Simulation summary

ordered Cd0.5Zn0.5WO4 (P2) (-1% biaxial strain in the (001) plane) was studied in PBE0@PBE, where its computed minimum vertical band gap equals 5.432 eV.

Within r²SCAN, Sr3Zr3In2C2 (P-4m2) is found to have a mean atomic volume of 24 Å³/atom.

Within MACE-MPA-0 (machine-learned potential), AlB4N4P (R3m) is found to have a formation energy per atom of -0.7 eV/atom.

Within LDA (VWN), MnSn2 (I4/mcm) (-1.5% biaxial strain in the (100) plane) is found to have a density of states N(E) averaged over approximately E_F ± 0.2 eV of 0.601 states/eV per atom, a spin polarisation near the Fermi level of -30.81 % and a max. atomic spin moment m_s of 1.978 μB. Experimentally, unstrained MnSn2 (CuAl2 (C16) type, I4/mcm) has an ordered moment of 2.36 μB (for Mn, 77 K, neutron diffraction).

Within GGA-PBE, rhombohedral perovskite LaAlO3 (+1.6% uniaxial strain along [1-100]) is found to have a computed band-gap energy of 3.6 eV. Experimentally, unstrained LaAlO3 (R-3c) has a band gap of 5.6 eV (single crystal, optical measurement).

TiVC2 (R-3m) was studied in CHGNet 0.3.0 (machine-learned potential), where its mean atomic volume equals 10 Å³/atom.

zinc blende GaN (F-43m) (at 4 GPa) was studied in PET-OMat-S+D3(BJ) (machine-learned potential), where its arithmetic mean of the Voigt and Reuss shear moduli equals 108.1 GPa, its Young's modulus E in the Hill approximation equals 273.3 GPa, its elastic tensor component C11 equals 278.6 GPa, its elastic tensor component C12 equals 149.9 GPa and its elastic tensor component C44 equals 153.1 GPa. As measured, GaN (F-43m) has a Young's modulus of 293 GPa (film, Berkovich nanoindentation), a C12 of 149 GPa (film, 515 nm, 295 K, surface Brillouin scattering) and a C44 of 157.7 GPa (film, 515 nm, 295 K, surface Brillouin scattering). As measured, GaN (F-43m) at ambient pressure has a C11 of 285 GPa (4.7 K, picosecond acoustics). As measured, GaN (P63mc) at ambient pressure has a shear modulus of 123 GPa (isotropic average of measured elastic constants).

Within GGA-PBE, Sr2HfTiO6 (P4/mmm) (remark: doubtful) is found to have a direction-averaged hole mass m_h (harmonic mean) of 1.367 m_0.

CuBiO2 (P4mm) (at 4 GPa) was studied in GGA-PBE, where its mean atomic volume equals 14 Å³/atom.

Bi2RuFeO6 (R3) (+2% biaxial strain in the (0001) plane, other dimensions held) was studied in GGA-PBE, where its total magnetic moment per atom equals 0.4 μ_B/atom.

Within GGA-PBE, Cs2Al2SO3 (R-3m) (+1.5% biaxial strain in the (0001) plane) is found to have a computed minimum vertical band gap of 3.310 eV.

Sr2InVO6 (Fm-3m) (on the lattice of Sr2InTaO6) was studied in mBJ (remark: doubtful), where its direction-averaged hole mass m_h (harmonic mean) equals 1.560 m_0.

tetragonal La2CoO4 (I4/mmm) was studied in CHGNet 0.3.0 (machine-learned potential), where its K_0 equals 107 GPa.

Within GGA-PBEsol, HfSi3O8 (Immm) (remark: doubtful: it includes the strain energy of another functional's geometry) is found to have a formation energy per atom of -2.8 eV/atom.

CuHg3S4 (Pmm2) was studied in GGA-PBEsol, where its density of states N(E) averaged over approximately E_F ± 0.2 eV equals 0.397 states/eV per atom.

Within PET-MAD-S 1.6 (machine-learned potential), TiSiC2 (P3m1) is found to have an elastic tensor component C44 of 74.39 GPa, a ν_H of 0.256, a longitudinal sound velocity v_l (polycrystalline) of 9.555 km/s, a shear sound speed (polycrystalline) of 5.476 km/s and an elastic Debye temperature θ_D of 799.5 K.

Si3C2Ge (P63mc) was studied in r²SCAN, where its density of states N(E) averaged over approximately E_F ± 0.4 eV equals 0.210 states/eV per atom.

Within GGA-PBEsol, ordered Ge0.5Si2.5N4 (R-3m) (-1% biaxial strain in the (0001) plane) is found to have a cell length a of 5.473 Å, a c of 13.64 Å, a crystal density of 4.577 g/cm³, a mean nearest-neighbor separation of 1.806 Å, a shortest center-to-vertex distance in the N coordination polyhedron of 1.764 Å and a longest center-to-vertex distance in the N coordination polyhedron of 1.943 Å.

PtPdSi (P3m1) was studied in TPSS (remark: doubtful: it includes the strain energy of another functional's geometry), where its formation energy per atom equals -0.6 eV/atom.

Within GGA-PBEsol, TaWCN (R3m) is found to have a lowest Γ-point phonon frequency excluding acoustic modes (imaginary reported as negative) of 126.2 cm⁻¹.

MoReS3Se (P3m1) was studied in GGA-PBE (remark: doubtful: it includes the strain energy of another functional's geometry), where its formation energy per atom equals -0.5 eV/atom.

ScAlO3 (R3) (R3 order with 50% unlike pairs) was studied in GGA-PBEsol, where its formation energy per atom equals -3.3 eV/atom.

Within GGA-PBEsol, Be3CdO4 (Pm) (+3% biaxial strain in the (001) plane) is found to have a mean atomic volume of 10 Å³/atom.

Li3Sb (Pm-3m) was studied in PET-OMat-S (machine-learned potential), where its mean atomic volume equals 18 Å³/atom. Measurements on Li3Sb (Fm-3m) find a volume of 17.64 Å³/atom (diffraction).